Calculated properties

According to PBEsol+U+SOC, CsGdTe4 (space group P4/nbm, tetragonal) has a magnetic moment of 1.17 μB per atom. According to PBEsol+DMFT, a neutral Co-on-Ni antisite defect (Co_Ni) (10-fold site) in YCo4Ni8 (space group C2/m, monoclinic) (26-atom host supercell) has a largest lasting moment of a d shell in the paramagnet of 0.966 μB and a largest instantaneous moment of a d shell of 1.633 μB. At the HISS+SOC level, the (010) surface of AgTeI (space group C2/m) (4.2 Å film) shows a computed smallest direct gap of 1.001 eV. According to HSE06, the (100) surface of Ru3Ir (space group Pmmn) (4.3 Å film) has a computed band gap of 0.00 eV. At the r2SCAN level, the Ti2Se3(11-20) surface (space group R-3c, rhombohedral) (d_slab = 12.5 Å) shows a work function of 4.83 eV. According to HSE06, IrPtSi (space group P4/nmm, tetragonal) has a density of states within about 0.4 eV of the Fermi level of 0.310 states/eV per atom. At the MACE-MPA-0 (machine-learned potential) level, RhCo (space group C2/m, monoclinic) shows a lowest optical phonon at the zone centre (negative if imaginary) of 99.94 cm⁻¹. According to r2SCAN, MgAl2O4 (space group Cmcm) has a volume of 8.5 Å³ per atom. When MgAl2O4 (Fd-3m) is measured, the volume is 9.42 Å³/atom (diffraction). At the PBEsol level, the tribarium tungstate(010) surface (space group C2/m, monoclinic) (d_slab = 12.1 Å) shows a computed band gap of 2.80 eV. At the PBEsol level, Cr5Al (space group Cmmm) (remark: doubtful) shows a volume of 11.9 Å³ per atom. At the HSE12s level, CaPt2AlGe (space group P4/nmm) shows a density of states within about 0.4 eV of the Fermi level of 0.449 states/eV per atom. According to PBEsol, K2TeBr4 (space group I4/mmm, tetragonal) has a formation energy of -1.24 eV per atom. At the MACE-MPA-0 (machine-learned potential) level, a P-for-N substitution (P_N) (next to 1 Y and 5 Zr) in YZr2N3 (space group I4/mmm, tetragonal) (substituted fraction x = 1/15) shows a substitution energy of 1.52 eV. According to mBEEF, CuSbSF2 (space group Cmcm, orthorhombic) has a volume of 18.5 Å³ per atom. According to r2SCAN+SOC, the LiPdH(110) surface (space group P4/mmm, tetragonal) (d_slab = 3.9 Å) has a work function of 4.39 eV. According to r2SCAN, Ba3CaLa2Nb2O12 (space group Pm, monoclinic) has a volume of 15.7 Å³ per atom. According to PBEsol, a N-for-B substitution (N_B) in chromium tetraboride (space group Immm, orthorhombic) (substituted fraction x = 1/24) has a density of states within about 0.4 eV of the Fermi level of 0.149 states/eV per atom. According to r2SCAN+rVV10, the Co2Cu5(100) surface (space group C2/m, monoclinic) (d_slab = 8.2 Å) has a magnetic moment of 0.53 μB per atom. According to r2SCAN, a Li-for-Mo substitution (Li_Mo) in TaMoN (space group P4/nmm, tetragonal) (doped with 6.25% lithium) has a lattice constant a of 3.073 Å, a lattice constant c of 7.801 Å, a mean distance from the doped site to its nearest neighbour of 2.086 Å and a change in volume per atom of -0.451 %. At the vdW-DF-C09 level, La2Ir3Ni (space group R-3m, rhombohedral) (remark: doubtful: it includes the strain energy of another functional's geometry) shows a formation energy of -0.65 eV per atom. At the PBEsol level, the (110) surface of CoAsO4 (space group Imma) (10.0 Å film) shows an ionization energy of 5.98 eV. At the r2SCAN level, Pd substituting for Si in YSi2 (space group P6/mmm) (1 in 16) shows a substitution energy of -3.03 eV. According to r2SCAN, a neutral vacant Mo site (Va_Mo) (site 1 of 3) in Mo7Ag (space group P4/mmm, tetragonal) (32-atom host supercell) (remark: doubtful: a label or description may not fit the structure that was computed) has a mean outward shift of the defect site's first shell of neighbours of -0.036 Å. According to HSE06, the (100) surface plane of cherepanovite (rhodium monoarsenide) (d_slab = 14.1 Å) (remark: doubtful) has a work function of 5.06 eV. According to PBEsol, TiSiC2 (space group P-4m2) has a computed band gap of 0.22 eV. According to r2SCAN+SOC, a neutral vacant Cd site (Va_Cd) (site 2 of 4) in Cd2ZnSSe2 (space group P3m1, trigonal) (36-atom simulation cell, with respect to the elemental phases) (remark: doubtful: it includes the strain energy of another functional's geometry) has a formation energy of 4.32 eV. According to SG4, a neutral C interstitial (C_i) in Y4Zn3Al (space group Pmmm, orthorhombic) (32-atom host supercell) has a density of states within about 0.4 eV of the Fermi level of 0.779 states/eV per atom. At the rev-vdW-DF2 level, a Ti-for-In substitution (Ti_In) in β-indium(II) selenide (substituted fraction x = 1/16) (remark: doubtful: the moment doesn't fit the electron count, so bands are partly filled on this k-mesh) shows a net spin moment of the cell of 0.786 μB and a largest spin moment on one atom of 0.563 μB. According to PBEsol, a neutral vacant O site (Va_O) (site 4 of 4) in sodium orthotitanate (space group P-1, triclinic) (36-atom simulation cell, with respect to the elemental phases) has a formation energy of 5.49 eV. At the B3LYP level, a Pb-for-As substitution (Pb_As) (site 1 of 4) in anorpiment (diarsenic trisulfide) (substituted fraction x = 1/16) shows a computed widest gap near the Fermi level of 2.100 eV and a largest spin moment on one atom of 0.145 μB. When undoped As2S3 (amorphous, glass) is measured, the band gap is 2.4 eV (approximate value). According to TM, Ag2GeSTe2 (space group Cmc2_1, orthorhombic) (remark: doubtful: it includes the strain energy of another functional's geometry) has a formation energy of 0.00 eV per atom. At the HSE06 level, AgAl (space group P6_3/m, hexagonal) (remark: doubtful) shows a density of states within about 0.4 eV of the Fermi level of 0.150 states/eV per atom.